Q: What does DFT-LDA give for a sheet of GeIn2Te4 (+1.5% biaxial strain in its plane)?
A: The density of states within about 0.2 eV of the Fermi level is 0.240 states/eV per atom.

Q: What does GGA-PBE give for ordered Cd₀.₅Zn₀.₅Te (space group No. 166)?
A: The density of states within about 0.2 eV of the Fermi level is 0.478 states/eV per atom and the mean Fermi velocity is 5.273 10⁵ m/s.

Task: estimate the TPSS result for LuInN₂ (space group No. 123).
Answer: density of states within about 0.2 eV of the Fermi level 0.026 states/eV per atom

Q: What does GGA-PBEsol give for AuNiO2 (space group P63/mmc) (+3% uniaxial strain along [1-100], other dimensions held)?
A: The density of states within about 0.2 eV of the Fermi level is 0.520 states/eV per atom, the spin polarisation near the Fermi level is 59.23 %, the largest spin moment on one atom is 0.673 μB and the uniaxial stress, positive in tension is 6.107 GPa.

Task: estimate the DFT-LDA result for MoB (space group No. 63) (on the lattice of CrB).
Answer: density of states within about 0.2 eV of the Fermi level 0.322 states/eV per atom and mean Fermi velocity 7.575 10⁵ m/s

Task: estimate the GGA-PBEsol result for IrAl₃ (space group No. 166) (-0.8% uniaxial strain along [1-100]).
Answer: density of states within about 0.2 eV of the Fermi level 0.391 states/eV per atom, energy relative to the unstrained cell 0.580 meV/atom and uniaxial stress, positive in tension -1.503 GPa

Q: What does GGA-PBEsol give for HfPb (space group No. 221)?
A: The density of states within about 0.2 eV of the Fermi level is 1.216 states/eV per atom.

Q: What does GGA-PBE give for Pd₃PtGe₂Si₂ (space group No. 6) (+1% uniaxial strain along [100], other dimensions held)?
A: The density of states within about 0.2 eV of the Fermi level is 0.278 states/eV per atom.

Task: estimate the DFT-LDA result for TaPtAs₂I₂ (space group No. 6).
Answer: density of states within about 0.2 eV of the Fermi level 0.409 states/eV per atom

Q: What does GGA-PBEsol give for Nb₂Ti₃N₅ (space group No. 139)?
A: The density of states within about 0.2 eV of the Fermi level is 0.433 states/eV per atom.

Q: What does optB88-vdW give for γ′-Ni₃Al?
A: The density of states within about 0.2 eV of the Fermi level is 0.888 states/eV per atom, the mean Fermi velocity is 2.418 10⁵ m/s, the spin polarisation near the Fermi level is -39.40 % and the largest spin moment on one atom is 0.237 μB.
Experiment gives it an ordered moment of 0.075 μB (cubic Cu3Au type (L1_2), for Ni, magnetisation).

Task: estimate the revTPSS result for Ti₂TaAl₅ (space group No. 25).
Answer: density of states within about 0.2 eV of the Fermi level 0.462 states/eV per atom

Q: What does GGA-PBEsol give for SnBi (space group No. 119)?
A: The density of states within about 0.2 eV of the Fermi level is 0.541 states/eV per atom and the mean Fermi velocity is 10.53 10⁵ m/s.

Q: What does GGA-PBEsol give for Li₂NiTiS₄ (space group No. 10) (+2% uniaxial strain along [001])?
A: The density of states within about 0.2 eV of the Fermi level is 0.454 states/eV per atom, the spin polarisation near the Fermi level is -31.56 %, the largest spin moment on one atom is 0.208 μB, the energy relative to the unstrained cell is 1.103 meV/atom and the uniaxial stress, positive in tension is 1.235 GPa.

Task: estimate the r²SCAN result for Ru₅Ir (space group No. 155) (-3% uniaxial strain along [11-20]).
Answer: density of states within about 0.2 eV of the Fermi level 0.804 states/eV per atom, energy relative to the unstrained cell 21.66 meV/atom and uniaxial stress, positive in tension -17.12 GPa

Task: estimate the LDA (VWN) result for NiCl2 (space group Fm-3m) (remark: doubtful).
Answer: density of states within about 0.2 eV of the Fermi level 0.768 states/eV per atom and spin polarisation near the Fermi level -95.99 %

Task: estimate the GGA-PBE result for full-Heusler MnNi₂Al.
Answer: density of states within about 0.2 eV of the Fermi level 0.671 states/eV per atom, mean Fermi velocity 4.241 10⁵ m/s, spin polarisation near the Fermi level -33.37 % and largest spin moment on one atom 3.182 μB

Q: What does GGA-PBEsol give for Cs₂AuInI₆ (space group No. 123)?
A: The density of states within about 0.2 eV of the Fermi level is 0.127 states/eV per atom.

Task: estimate the GGA-PBEsol result for LiAg (space group No. 221) (on the lattice of ScAg).
Answer: density of states within about 0.2 eV of the Fermi level 0.300 states/eV per atom, mean Fermi velocity 10.04 10⁵ m/s, elastic constant C11 9.08 GPa, elastic constant C12 11.95 GPa and elastic constant C44 18.87 GPa

Task: estimate the GGA-PBEsol result for Hg2SnS2Te (space group Imm2).
Answer: density of states within about 0.2 eV of the Fermi level 0.315 states/eV per atom

Q: What does GGA-PBEsol give for bct Sn (space group No. 139)?
A: The density of states within about 0.2 eV of the Fermi level is 0.540 states/eV per atom, the mean Fermi velocity is 15.31 10⁵ m/s, the shear modulus (Hill average) is 12.54 GPa, the Young's modulus (Hill average) is 35.00 GPa, the elastic constant C11 is 61.10 GPa and the elastic constant C12 is 50.72 GPa.
In the lab, Sn (I41/amd) shows a Young's modulus of 49.9 GPa (cast). In the lab, Sn (tetragonal, I41/amd) shows a shear modulus of 18.4 GPa.

Task: estimate the vdW-DF-cx result for Zr5Al2C3 (space group R-3m) (-4.5% biaxial strain in the (0001) plane).
Answer: density of states within about 0.2 eV of the Fermi level 0.397 states/eV per atom

Task: estimate the LAK result for CrPbO₄ (space group No. 65).
Answer: density of states within about 0.2 eV of the Fermi level 0.335 states/eV per atom, spin polarisation near the Fermi level 100 % and largest spin moment on one atom 2.250 μB

Task: estimate the GGA-PBEsol result for MnFeCo₃Ni₃ (space group No. 115) (at 6 GPa).
Answer: density of states within about 0.2 eV of the Fermi level 1.168 states/eV per atom, spin polarisation near the Fermi level 6.56 % and largest spin moment on one atom 2.544 μB

Task: estimate the LAK result for Ag₃Zn (space group No. 221).
Answer: density of states within about 0.2 eV of the Fermi level 0.272 states/eV per atom and mean Fermi velocity 12.92 10⁵ m/s

Task: estimate the GGA-PBE result for L12 Pd₃Fe.
Answer: density of states within about 0.2 eV of the Fermi level 0.867 states/eV per atom, mean Fermi velocity 3.070 10⁵ m/s, spin polarisation near the Fermi level -47.58 % and largest spin moment on one atom 3.276 μB
In experiments on it, the ordered moment is 2.73 μB (AuCu3 type, for Fe, literature value, atomic order possibly incomplete).

Q: What does WC give for In2Ga (space group P-62m) (remark: doubtful)?
A: The density of states within about 0.2 eV of the Fermi level is 0.410 states/eV per atom.

Q: What does r²SCAN give for CoPd₃ (space group No. 194) (on the lattice of CoNi3)?
A: The density of states within about 0.2 eV of the Fermi level is 0.888 states/eV per atom, the spin polarisation near the Fermi level is -72.00 % and the largest spin moment on one atom is 2.001 μB.
Experiment gives unstrained CoPd3 (alloy, Fm-3m) an ordered moment of 2 μB (for Co, neutron diffuse scattering).

Task: estimate the r²SCAN result for SrCo₂As₂ (space group No. 139).
Answer: density of states within about 0.2 eV of the Fermi level 0.557 states/eV per atom, spin polarisation near the Fermi level 21.56 % and largest spin moment on one atom 0.627 μB

Task: estimate the WC result for TaNbC2 (space group R-3m) (at 6 GPa).
Answer: density of states within about 0.2 eV of the Fermi level 0.330 states/eV per atom and mean Fermi velocity 7.776 10⁵ m/s

Task: estimate the revPBE result for Fe₂AuGa (space group No. 123) (on the lattice of Re2AuGa).
Answer: density of states within about 0.2 eV of the Fermi level 1.064 states/eV per atom, mean Fermi velocity 2.563 10⁵ m/s, spin polarisation near the Fermi level -66.04 % and largest spin moment on one atom 2.663 μB

Q: What does r²SCAN give for CdVO₃ (space group No. 221) (at 12 GPa)?
A: The density of states within about 0.2 eV of the Fermi level is 0.331 states/eV per atom.